First-principles data

compound; space group; case; theory; remark; result; measured
CdHgSeTe; R3m; -; PET-OMAD-S (machine-learned potential); -; bulk modulus 45 GPa; -
alpha-Ti; -; -0.8% biaxial strain parallel to (0001); WC; -; "density of states within about 0.2 eV of the Fermi level 1.055 states/eV per atom; mean Fermi velocity 2.781 10⁵ m/s; energy relative to the unstrained cell 1.242 meV/atom; mean in-plane stress, positive in tension -1.597 GPa"; -
TiSnS4; I-4; -; HSE03; -; theoretical band gap 1.73 eV; -
Sc2NiPd; Fm-3m; -; LDA; -; volume 15.8 Å³/atom; -
antifluorite Na2Se; -; pressure: 1 GPa; TASK; -; mean electron effective mass 0.33 m_e; -
TiSb2; I4/mcm; +1.5% biaxial strain parallel to (001); r2SCAN; doubtful; phonon-limited resistivity at 300 K 56.7 μΩ cm; -
alpha-GaN; -; -; PBEsol; -; "elastic constant C33 383.9 GPa; elastic constant C44 91.16 GPa; Poisson's ratio (Hill average) 0.263; Vickers hardness (empirical estimate) 16.14 GPa; longitudinal speed of sound in a polycrystal 7.377 km/s; transverse speed of sound in a polycrystal 4.182 km/s"; C33 387 GPa (wurtzite, 300 K), C44 105 GPa (298 K), Poisson's ratio 0.23 (biaxial strain, survey of literature data, x-ray lattice strain), nanoindentation hardness 15.5 GPa (wurtzite, 300 K), longitudinal speed of sound 7.799 km/s (single crystal, average of measured single-crystal elastic constants), transverse speed of sound 4.44 km/s (from the single-crystal elastic constants)
Co3OsAl4; Im-3m; -; PET-OMAD-S (machine-learned potential); -; volume 11.9 Å³/atom; -
MgO; Fm-3m; -; LDA; -; volume 9.0 Å³/atom; volume 9.34 Å³/atom (diffraction)
HfSiC2; P3m1; -; MACE-MPA-0 (machine-learned potential); doubtful: it relaxed to a cell whose proportions differ from the given one's by over 8%; bulk modulus 162 GPa; -
BaAlGeH; P3m1; -; PBE0@PBE; doubtful: the step to a band edge, which was taken from another method's bands, may not hold here; theoretical band gap 1.66 eV; -
BaSi; Cmcm; -; PBE; -; "density of states within about 0.2 eV of the Fermi level 0.328 states/eV per atom; mean Fermi velocity 3.263 10⁵ m/s"; -